Simulation summary

crystal	symmetry	system	experimental value	theory	remark	theoretical Eg (direct) [eV]
hexagonal Zn2Al2O5	P63/mmc, hexagonal	pressurized to 12 GPa	-	HSE06	-	4.130
monoclinic LiAg3Cl4	C2/m, monoclinic	+1.5% biaxial strain parallel to (001)	-	PBE+D3(BJ)	-	1.429
monoclinic Si2GeN4	P21/m, monoclinic	shear strain of +1.2% between the [100] and [010] directions	-	PBE	-	3.619
cubic CaTiO3	Pm-3m	+2% biaxial strain in the (001) plane, other dimensions held	unstrained CaTiO3 (orthorhombic perovskite, Pnma): smallest direct gap = 3.5 eV (Gamma-Gamma, approximate)	HSEsol	-	3.702
matlockite-type BaFBr	P4/nmm	-	optical gap = 7.6 eV (excitation spectrum threshold)	r2SCAN	-	5.406
ZrSn2S6	-	freestanding sheet, -0.5% equibiaxial in-plane strain	-	HSE06@PBE	-	2.369
monoclinic Ga6AlP2As5	Cm, monoclinic	ε = +1% along [100], all other strain components zero	-	HSE06@PBE	doubtful: the k-mesh, or the interpolation on it, may be too coarse	1.381
cubic ordered Ba0.5Sr0.5Hf0.5Ti0.5O3	F-43m, cubic	-	-	HSE06	-	3.983